{"compound": "Hg3Se2Te", "space_group": "Imm2", "method": "DFT-PBE", "enthalpy of formation [eV atom⁻¹]": -0.2}
{"compound": "Ta2BP", "system": "thin film exposing the (11-20) face, ~8 Å thick, indexed on the ordered crystal's axes", "method": "DFT-PBEsol", "theoretical E_g [eV]": 0.0}
{"compound": "SnBi2Te4", "system": "sheet", "method": "B3LYP", "VBM depth below vacuum [eV]": 5.3}
{"compound": "Te3Se5", "space_group": "Pm-3m", "method": "DFT-PBE", "remark": "doubtful: it includes the strain energy of another functional's geometry", "ΔE_mix vs. Pm-3m Te and Pm-3m Se [meV per atom]": -6.491}
{"compound": "YMoSe3", "space_group": "P3m1", "system": "sheet, 1 layer", "method": "PBE+D3(BJ)", "remark": "doubtful", "vacuum work function [eV]": 5.9}
{"compound": "zincblende gallium antimonide", "space_group": "F-43m", "system": "(110) facet, film 17.6 angstroms in thickness", "method": "DFT-PBE", "surface energy [J/m²]": 0.5}
{"compound": "graphite (C)", "space_group": "P63/mmc", "system": "sheet, 4 layers", "method": "DFT (LDA)", "remark": "doubtful", "vacuum work function [eV]": 4.5, "experiment": "C (graphene monolayer, P63/mmc): work function = 4.4 eV (monolayer, UPS)"}
{"compound": "PbSe", "space_group": "Cmcm", "system": "sheet, 3 layers", "method": "rev-vdW-DF2", "energy of cleavage [J/m²]": 0.5}
{"compound": "ZrGeTe4", "space_group": "Cmc2_1", "system": "(110) facet, film 11.5 angstroms in thickness", "method": "DFT-PBE", "VBM depth below vacuum [eV]": 4.7}
{"compound": "2H-CuGaO2", "space_group": "P63/mmc", "system": "(11-20) surface, 5.9 Å film", "method": "DFT-PBEsol", "mean nearest-neighbour distance [Å]": 1.848, "distance between the top and bottom atomic planes of the slab [Å]": 4.617, "shortest interatomic distance [Å]": 1.827}
{"compound": "ordered Cd0.25Hg0.75Se", "space_group": "P-43m", "method": "PET-OMAD-S+D3(BJ) (machine-learned potential)", "modulus of rigidity (Hill average) [GPa]": 12.82, "polycrystalline Young's modulus (Hill) [GPa]": 35.71, "single-crystal elastic constant C11 [GPa]": 64.17, "single-crystal elastic constant C12 [GPa]": 51.43, "single-crystal elastic constant C44 [GPa]": 20.41, "Poisson's ratio from the Hill-averaged bulk and shear moduli": 0.393}
{"compound": "Ca2ZrHfO6", "space_group": "R3m", "method": "DFT-r2SCAN", "harmonic mean of the directional hole effective masses [m_0]": 1.456}
{"compound": "GaB4N3P2", "space_group": "R3m", "system": "point defect Pb(Ga), 1 out of 4", "method": "DFT-PBEsol", "theoretical electronic gap between occupied and empty levels [eV]": 0.000}
{"compound": "cubic cesium silver bismuth chloride", "system": "point defect Si(Bi), 1 out of 4", "method": "HSEsol", "theoretical widest DOS gap near the Fermi level E_F [eV]": 2.613, "theoretical electronic gap between occupied and empty levels [eV]": 0.000, "total spin magnetic moment of the cell [μB]": 0.992, "max. atomic spin moment m_s [μB]": 0.262, "experiment": "undoped Cs2AgBiCl6 (cubic double perovskite, Fm-3m): band gap = 2.77 eV (powder, optical absorption)"}
{"compound": "ε-indium monoselenide", "system": "2D sheet, 1-layer", "method": "PBE+D3(BJ)", "mean nearest-neighbour distance [Å]": 2.656, "vertical distance between the top and bottom atoms [Å]": 5.385, "cell length a [Å]": 4.013}
{"compound": "GeSiC2", "space_group": "R3m", "system": "(11-20) surface, 4.7 Å film, hydrogen-capped", "method": "HSE06@PBE", "VBM depth below vacuum [eV]": 5.6}